{"compound": "rhombohedral ordered Si₀.₁Ge₀.₉", "space_group": "R3m", "method": "HSE", "calculated electronic band gap [eV]": 0.9}
{"compound": "Sc2HfO", "space_group": "P63/mmc", "method": "HSE", "V/N [A^3/atom]": 17}
{"compound": "hexagonal HoCo₃B₂ (holmium cobalt boride)", "space_group": "P6/mmm", "system": "+1.5% uniaxial deformation along [112̄0]", "expt.": "unstrained HoCo3B2 (P6/mmm): c = 3.023 Å (X-ray diffraction)", "method": "GGA-PBEsol", "remark": "doubtful", "length of lattice vector c [angstrom]": 2.940, "longest B–X distance (X = first-shell neighbor) [angstrom]": 2.057, "avg. transverse strain ε_T [%]": -0.426}
{"compound": "OCl2", "space_group": "I41/amd", "method": "HSE06+D3(BJ)", "lowest zone-centre optic mode frequency (negative when imaginary) [1/cm]": 54.76}
{"compound": "orthorhombic ordered Sn₀.₂₅Si₀.₇₅", "space_group": "Cmcm", "system": "ε_biax = -3% in the (001) plane, all other strains zero", "method": "DFT-LDA", "D(E) averaged from about 0.2 eV below to about 0.2 eV above E_F [states/eV per atom]": 0.111, "energy relative to the unstrained structure [meV per atom]": 25.92, "average in-plane normal stress (+ tensile, − compressive) [GPa]": -6.511}
{"compound": "orthorhombic ordered Ge₁.₅Si₁.₅C", "space_group": "Pmm2", "system": "at 1.5 GPa", "method": "DFT-LDA", "D(E) averaged from about 0.2 eV below to about 0.2 eV above E_F [states/eV per atom]": 0.079}
{"compound": "D022 TaAl₃", "system": "-1% biaxial strain parallel to (100)", "method": "PET-OMat-S (machine-learned potential)", "lowest zone-centre optic mode frequency (negative when imaginary) [1/cm]": 171.0}
{"compound": "tetragonal Li₂AlF₅ (lithium aluminum fluoride)", "space_group": "P4/mmm", "method": "GGA-PBEsol", "V/N [A^3/atom]": 12}